DFT results

crystal  space group  system  theory  volume [Å3/atom]  experiment
Ir21B6Sn2  Fm-3m  at 10 GPa  DFT (PBEsol)  12.6  -
La4Ti3O12  R-3  +0.8% biaxial strain in the (0001) plane  r2SCAN meta-GGA  12.5  unstrained La4Ti3O12 (R-3): volume 12.33 Å³/atom (diffraction)
VPt3  Pm-3m  -  vdW-DF-cx  14.6  volume 14.59 Å³/atom (diffraction)
wurtzite-derived Mg2PN3  -  +0.75% uniaxial strain along [001]  HSE06 hybrid DFT  10.7  unstrained Mg2PN3 (Cmc21): volume 10.87 Å³/atom (diffraction)
Ni3Ir2Si5  C2/m  -  r2SCAN meta-GGA  12.4  -
cinnabar (HgS)  P3221  -  PET-OMAD-S+D3(BJ) (machine-learned potential)  21.5  volume 23.55 Å³/atom (diffraction)
ordered KInS1.5Te0.5  C2  +1% biaxial strain in the (010) plane  PET-OMat-S (machine-learned potential)  33.9  -
IrCu4Ag  P3m1  -  HISS  13.4  -
Zn2AsN3  Cmc21  -  MACE-MPA-0 (machine-learned potential)  12.0  -
ordered Pb3Si0.5Ge0.5O  P4/mmm  -  HISS  24.1  -
Ca4PtAg  C2/c  +0.8% biaxial strain in the (001) plane  r2SCAN meta-GGA  30.3  -
Sc3InN4  Pm-3m  +1% biaxial strain in the (001) plane  DFT-LDA  11.5  -
YNi4Cd  F-43m  +0.5% biaxial strain in the (001) plane  r2SCAN meta-GGA  14.2  -
wolframite indium tantalate  P2/c  +2% biaxial strain in the (010) plane  WC  12.4  unstrained InTaO4 (P2/c): volume 11.98 Å³/atom (diffraction)
HfZr2PtSe8  Pm  -  rev-vdW-DF2  24.0  -
tribromofluoromethane (CBr3F)  Pnma  -  PBEsol+D3(BJ)  23.3  -